Calculated properties

## CdTe (P6_3/mmc, hexagonal)
GGA-PBEsol results
volume: 27.4 Å3/atom
experiment: CdTe (F-43m): volume = 34.01 Å³/atom (diffraction)

## delafossite InAgO2 (R-3m, rhombohedral), (0001) in-plane biaxial strain of +1%
PET-MAD-S 1.6+D3(BJ) (machine-learned potential) results
volume: 14.8 Å3/atom
experiment: unstrained InAgO2 (R-3m): volume = 14.63 Å³/atom (diffraction)

## TiCuS2 (P-3m1, trigonal)
r²SCAN results
volume: 15.2 Å3/atom

## Ni3Si (Pm-3m)
AM05 results
volume: 10.3 Å3/atom

## SiSe2 (I-42d, tetragonal)
rev-vdW-DF2 results
volume: 25.6 Å3/atom
experiment: SiSe2 (Ibam): volume = 28.25 Å³/atom (diffraction)

## α-Zr, (0001) in-plane biaxial strain of -1%
EAM (force field) results
volume: 23.1 Å3/atom
experiment: unstrained Zr (P63/mmc): volume = 23.28 Å³/atom (diffraction)

## ZnCdS2 (R3m, rhombohedral)
Stillinger-Weber (force field) results
volume: 22.2 Å3/atom

## cubic Rb3Sb (Fm-3m, cubic)
PBEsol+D3(BJ) results
volume: 38.2 Å3/atom